We ran DFT-r2SCAN on K$_2$SeO$_4$ (dipotassium selenate) (I4/mmm, no. 139) and found that its mean atomic volume is 13.5 Å3/atom. In experiments on K2SeO4 (Pnma), the volume is 17.19 Å³/atom (diffraction).
We ran DFT-HSE06 on Pt3HgO6 (Cmmm) and found that its theoretical minimum vertical band gap is 1.129 eV.
When MgScHf (P3m1, no. 156) is calculated with PET-MAD-S 1.6 (machine-learned potential), the mean atomic volume is 23.4 Å3/atom.
We ran DFT-HSE06 on KVCl6 (R-3) (on the lattice of RbVCl6) and found that its theoretical minimum vertical band gap is 2.032 eV.